Computed values

At the GGA-PBE level, the neutral phosphorus vacancy in Al2PSb (R3m) (28-atom cell) shows an average outward displacement of the defect's nearest neighbors of -0.452 angstrom.
According to GGA-PBEsol, the neutral sulfur vacancy (site 3 of 3) in Mo4GaSe4S4 (Cm) (26-atom cell) has an average outward displacement of the defect's nearest neighbors of -0.143 angstrom and a largest host-atom relaxation distance of 0.183 angstrom.
According to r²SCAN+rVV10, phosphorus on the sulfur site (next to 3 Zr) in ZrTiS4 (P-3m1) (1 in 16) has a theoretical occupied-unoccupied gap of 0.000 eV.
According to LDA, a (100) film of NiPt (about 9 Å thick ({111} on the underlying cubic axes), with Ru for the outermost Pt) has a magnetic moment of 0.46 μB/atom.
At the HSE03 level, a neutral xenon interstitial in Ge3Si5 (Pm) (32-atom cell) shows a theoretical maximum gap around the Fermi energy of 0.278 eV and a theoretical occupied-unoccupied gap of 0.278 eV.
At the MACE-MPA-0 (machine-learned potential) level, the (100) face of Pb5Se3Te2 (C2/m) (19.4 Å film) shows a surface energy of 0.26 J m-2.
According to PBE+D3(BJ), Sb substituting for Se (site 2 of 2) in SnPt3S6Se2 (P3m1) (1 in 6) has a substitutional energy of 0.48 eV.
According to PBE+D3(BJ), TiSSe (P63mc) has an atomic volume of 19.7 Å^3/atom.
According to r²SCAN, the neutral nitrogen vacancy (next to 2 Al and 2 B) in AlBN2 (Pmc21) (64-atom cell, from the pure elements) has a formation enthalpy of 4.86 eV.
According to PET-OMat-S (machine-learned potential), neutral antisite tellurium on the selenium sublattice in Zn4TeSe3 (P-43m) (32-atom cell, from the pure elements) has a formation enthalpy of 0.52 eV.
At the GGA-PBE level, a neutral C interstitial in Ta4Co2N (Fd-3m) (28-atom cell) shows a largest host-atom relaxation distance of 0.091 angstrom.
According to r²SCAN, niobium on the molybdenum site in Na2MoO4 (I41/amd) (1 in 4) has a net spin magnetisation per cell of 1 Bohr magnetons and a maximum local spin moment of 0.193 Bohr magnetons.
At the GGA-PBE level, the (11-20) face of NiCuAl (P3m1) (4.0 Å film) (remark: doubtful: it includes the strain energy of another functional's geometry) shows a surface energy of 1.91 J m-2.
Measurements on TlGaTe2 (I4/mcm) find a volume of 30.48 Å³/atom (diffraction). According to GGA-PBEsol, TlGaTe2 (I4/mcm) has an atomic volume of 29.5 Å^3/atom.
At the GGA-PBEsol level, the (11-20) surface of InGaS3 (R3c) (9.5 Å film) shows a surface energy of 0.44 J m-2.
According to GGA-PBE, cubic NbC has an electronic density of states near the Fermi level (within about 0.2 eV) of 0.372 states/eV per atom and a Fermi-surface average of vF of 7.988 10⁵ m/s.